rev-vdW-DF2 run on TaTe4Cl (space group C2/c, monoclinic) finished: volumetric mass density = 6.878 g/cm^3, mean nearest-neighbour (NN) spacing = 2.849 angstrom, cell parameter a = 8.671 angstrom, length of lattice vector b = 13.01 angstrom, cell length c = 6.680 angstrom, β (conventional cell) = 111.3 degrees
DFT-PBEsol run on ordered Ba0.75Ca0.25ZnSn (space group C2/m, monoclinic) finished: volumetric mass density = 5.689 g/cm^3, mean nearest-neighbour (NN) spacing = 2.937 angstrom, cell parameter a = 20.33 angstrom, length of lattice vector b = 4.631 angstrom, cell length c = 8.015 angstrom, β (conventional cell) = 113.2 degrees
DFT (r2SCAN) run on CdMg5O6 (space group Cm, monoclinic) finished: volumetric mass density = 3.654 g/cm^3, mean nearest-neighbour (NN) spacing = 1.980 angstrom, cell parameter a = 11.94 angstrom, length of lattice vector b = 3.310 angstrom, cell length c = 7.795 angstrom, β (conventional cell) = 103.1 degrees
hybrid DFT (HSE06) run on chalcopyrite lithium gallium diselenide finished: volumetric mass density = 4.173 g/cm^3, mean nearest-neighbour (NN) spacing = 2.448 angstrom, cell parameter a = 5.860 angstrom, cell length c = 10.88 angstrom, average bond length from Se to its 4 closest atoms = 2.479 angstrom; vs observed: a = 5.861, c = 10.728 Å (powder X-ray diffraction); LiGaSe2 (Pna21): density 4.24 g/cm³ (single crystal, calculated from X-ray cell)
DFT (r2SCAN) run on YMo3WCu3O12 (space group R-3) finished: volumetric mass density = 7.284 g/cm^3, mean nearest-neighbour (NN) spacing = 2.016 angstrom, cell parameter a = 10.69 angstrom, cell length c = 6.514 angstrom, average bond length from W to its 6 closest atoms = 1.953 angstrom, average bond length from Mo to its 6 closest atoms = 1.997 angstrom
hybrid DFT (HSE06) run on HfVSn2O8 (space group Immm) finished: volumetric mass density = 7.100 g/cm^3, mean nearest-neighbour (NN) spacing = 1.986 angstrom, cell parameter a = 6.266 angstrom, length of lattice vector b = 6.654 angstrom, cell length c = 6.673 angstrom, average bond length from V to its 6 closest atoms = 1.956 angstrom
hybrid DFT (HSE06) run on Pb5SnSe5S (space group Pm, monoclinic) finished: volumetric mass density = 7.629 g/cm^3, mean nearest-neighbour (NN) spacing = 2.972 angstrom, cell parameter a = 7.499 angstrom, length of lattice vector b = 4.311 angstrom, cell length c = 10.65 angstrom, β (conventional cell) = 90.34 degrees
DFT (r2SCAN) run on ordered Mg0.2Cd0.4Hg0.4O (space group C2/m, monoclinic) finished: volumetric mass density = 9.268 g/cm^3, mean nearest-neighbour (NN) spacing = 2.216 angstrom, cell parameter a = 10.52 angstrom, length of lattice vector b = 4.644 angstrom, cell length c = 7.260 angstrom, β (conventional cell) = 132.5 degrees